Calculated properties

- Li₃NaC₂O₆ [C2/m, no. 12], P = 12 GPa: GGA-PBE volume 8 Å³/atom
- VInTe₂Se₂ [P6̄m2, no. 187]: optB88-vdW net magnetic moment 0.2 μB/atom
- cubic strontium disilicide, biaxial ε∥ = +2.25%, (001) plane: GGA-PBE computed band gap 0.0 eV; vs measured: unstrained SrSi2 (P4132): band gap = 0.04 eV (infrared optical conductivity)
- WCdMg₂O₆ [Imm2, no. 44]: r²SCAN volume 15 Å³/atom
- gallium(III) nitride [P6₃/mmc, no. 194]: DFT-LDA static dielectric constant 47; vs measured: GaN (wurtzite, P63mc): static permittivity = 8.9
- CaPbSn2O6 [Amm2]: GGA-PBE mean electron effective mass 0.53 m_e
- HfSc₂SrO₆ [Imm2, no. 44]: optB88-vdW hole mass (harmonic mean over directions) 1.212 m_e
- AsBNP [P3m1, no. 156]: PET-OMat-S (machine-learned potential) formation energy 0.3 eV/atom
- CSi₃ [P3m1, no. 156], uniaxial strain ∥ [0001]: +1%, transverse dimensions constant: GGA-PBE mean distance to the nearest neighbour 2.042 Å, shortest distance from Si to its first shell of neighbours 1.936 Å, longest distance from Si to its first shell of neighbours 2.382 Å
- ZrHfGe₂O₈ [I4̄, no. 82]: GGA-PBEsol mean electron effective mass 0.77 m_e
- CuGaI4 [P2/m]: RPBE+D3 (remark: doubtful: it includes the strain energy of another functional's geometry) formation energy -0.5 eV/atom
- MoTi₃Si₄ [Pm, no. 6]: GGA-PBE shortest distance from Mo to its first shell of neighbours 2.541 Å, longest distance from Mo to its first shell of neighbours 2.709 Å
- lanthanum tantalate [Cmc2₁, no. 36]: PET-MAD-S 1.6+D3(BJ) (machine-learned potential) volume 13 Å³/atom; vs measured: volume = 13.63 Å³/atom (diffraction)
- MoTiGe [R3m, no. 160]: GGA-PBE computed band gap 0.0 eV
- tungsten sulfoselenide [P6̄m2, no. 187], -2.25% [112̄0] uniaxial strain: PBE+D3(BJ) computed band gap 0.6 eV; vs measured: WSeS (P3m1): optical gap = 1.84 eV (film, 1 layer, photoluminescence band centre)
- PbZrSr₂O₆ [P4/mmm, no. 123]: GGA-PBE volume 15 Å³/atom
- Al₅AgS₈ [F4̄3m, no. 216], P = 12 GPa: HSE computed smallest direct gap 2.614 eV
- Zr₂TiHfO₈ [Immm, no. 71]: GGA-PBE (remark: doubtful) mean electron effective mass 1.33 m_e
- HfIn₂GeO₇ [Cm, no. 8]: PET-OMat-S (machine-learned potential) lowest optical phonon at the zone centre (negative if imaginary) 77.43 cm⁻¹
- zirconium titanate [Pmmm, no. 47], +1% [001] uniaxial strain: rigid-ion Morse (force field) energy relative to the unstrained cell 1.501 meV/atom, uniaxial stress, positive in tension 4.061 GPa
- Cr₄Zn₃CaO₁₂ [Im3̄, no. 204]: PBE+U formation energy -2.0 eV/atom
- LiMnO2 [P-1]: LDA+U computed band gap 2.1 eV
- BaPbSr2Hf4O12 [I4/mmm], +1% biaxial strain in the (001) plane, other dimensions held: GGA-PBE (remark: doubtful) hole mass (harmonic mean over directions) 1.449 m_e
- α-quartz SiO2 [P3221]: rigid-ion Morse (force field) energy relative to the anatase structure -271.7 meV/atom
- Au2CuSn3 [Cm]: PBEsol+D3(BJ) (remark: doubtful: it includes the strain energy of another functional's geometry) formation energy -0.1 eV/atom
- AlFeLa₂O₆ [Fm3̄m, no. 225]: DFT-LDA computed band gap 0.0 eV
- GaInSeTe [R3m, no. 160]: PET-OMAD-S+D3(BJ) (machine-learned potential) formation energy -0.3 eV/atom
- ScInN2 [P4/mmm], on the lattice of ScGaN2: GGA-PBE computed band gap 0.6 eV
- Mn₂PtFe [F4̄3m, no. 216]: GGA-PBEsol lattice constant a 5.867 Å, density 11.87 g/cm³, mean distance to the nearest neighbour 2.540 Å
- Nb₄HfN₅ [I4/mmm, no. 139], uniaxial strain ∥ [001]: +1.5%, transverse dimensions constant: GGA-PBE computed band gap 0.0 eV
- SnZnO₂ [I4mm, no. 107]: HSE computed smallest direct gap 2.220 eV
- SnMnCl₆ [R3, no. 146], biaxial ε∥ = +3%, (0001) plane: rev-vdW-DF2 computed band gap 1.1 eV